crystal; space group; experiment; method; bulk modulus [GPa]
CaIrO3; Pnma; bulk modulus = 198 GPa (single crystal, single-crystal compression to 8 GPa); DFT (r2SCAN); 194
BeCo3Al8O16; P63mc, No. 186; -; r2SCAN+U; 213
In19P14Te7; P31m, No. 157; -; r2SCAN+rVV10; 46
HfGeO4; I41md; HfGeO4 (I41/a): bulk modulus = 242 GPa; DFT (r2SCAN); 225
Ba4CuZn3Si19; R3c; -; DFT (r2SCAN); 78
Hf3GaC2; R-3m, No. 166; -; DFT (r2SCAN); 170
USiSe; I4/mmm; -; DFT (r2SCAN); 85
MgCdZn2S4; Pmm2, No. 25; -; DFT (r2SCAN); 68